Formula  Space group  System  Method  Remark  Result  observed
SnSi5  I-4m2  -1.2% uniaxial strain along [100]  DFT-PBEsol  -  lattice constant c 16.99 angstrom; mass density 3.261 g/cc; mean nearest-neighbour distance 2.397 angstrom; smallest first-neighbour distance of tin 2.538 angstrom; first-shell Sn bond distance (max.) 2.543 angstrom; average lateral strain 0.267 %  -
α-cristobalite germanium dioxide  P41212, No. 92  -  DFT-PBEsol  doubtful  lattice constant c 7.185 angstrom  a = 4.99, c = 7.06 Å (α-cristobalite type)
Mg2ZnO3  I4/mmm, No. 139  +0.8% strain applied along the [100] axis  DFT-PBEsol  -  lattice constant c 12.64 angstrom; mass density 4.707 g/cc; mean nearest-neighbour distance 2.101 angstrom; smallest first-neighbour distance of oxygen 2.091 angstrom; first-shell O bond distance (max.) 2.127 angstrom; average lateral strain -0.180 %  -
Ba8As4OH2  I4/mmm, No. 139  -  DFT-PBEsol  -  lattice constant c 35.50 angstrom; mass density 5.276 g/cc; mean nearest-neighbour distance 2.800 angstrom  -
PtPd2  I4/mmm, No. 139  +2% strain applied along the [100] axis  DFT-PBE  -  lattice constant c 11.69 angstrom; mass density 14.62 g/cc; mean nearest-neighbour distance 2.785 angstrom; smallest first-neighbour distance of platinum 2.786 angstrom; first-shell Pt bond distance (max.) 2.844 angstrom; average lateral strain -0.760 %  -
Hf2Zn  I4/mmm, No. 139  -  DFT-PBEsol  doubtful  lattice constant c 11.20 angstrom  a = 3.25, c = 11.21 Å (MoSi2 type)
KScO2  R-3m, No. 166  +3% strain applied along the [1-100] axis  DFT-PBEsol  -  lattice constant c 18.12 angstrom; mass density 3.505 g/cc; mean nearest-neighbour distance 2.280 angstrom; smallest first-neighbour distance of oxygen 2.143 angstrom; first-shell O bond distance (max.) 2.190 angstrom; average lateral strain -0.586 %  unstrained KScO2 (R-3m): c = 18.3 Å (powder, X-ray diffraction); unstrained KScO2 (α-NaFeO2 type, R-3m): density 3.46 g/cm³ (powder)
ordered Mg0.5Zn0.5S0.75Se0.25  P3m1, No. 156  +1.6% (10-10) biaxial strain  DFT-PBEsol  -  lattice constant c 13.16 angstrom; mass density 3.354 g/cc; mean nearest-neighbour distance 2.391 angstrom; smallest first-neighbour distance of zinc 2.337 angstrom; first-shell Zn bond distance (max.) 2.391 angstrom; out-of-plane strain ε_⊥ for the (10-10) orientation -1.457 %  -
KLiSnN2  P-4m2, No. 115  +1% (100) biaxial strain  DFT-PBEsol  -  lattice constant c 6.280 angstrom; mass density 3.709 g/cc; mean nearest-neighbour distance 2.246 angstrom; smallest first-neighbour distance of lithium 2.101 angstrom; first-shell Li bond distance (max.) 2.117 angstrom; out-of-plane strain ε_⊥ for the (100) orientation -0.454 %  -
ZnSnS2  P4mm, No. 99  -  rev-vdW-DF2  doubtful  lattice constant c 3.872 angstrom  -
ZrNbN2  P-6m2, No. 187  +1.5% strain applied along the [11-20] axis  DFT-PBE  -  lattice constant c 5.557 angstrom; mass density 7.685 g/cc; mean nearest-neighbour distance 2.229 angstrom; smallest first-neighbour distance of zirconium 2.285 angstrom; first-shell Zr bond distance (max.) 2.301 angstrom; average lateral strain -0.349 %  -
ZnAl2  P-3m1, No. 164  -  DFT-PBE  doubtful: the k-mesh, or the interpolation on it, may be too coarse  lattice constant c 6.991 angstrom; mass density 4.100 g/cc; first-shell Zn bond distance (max.) 2.832 angstrom  -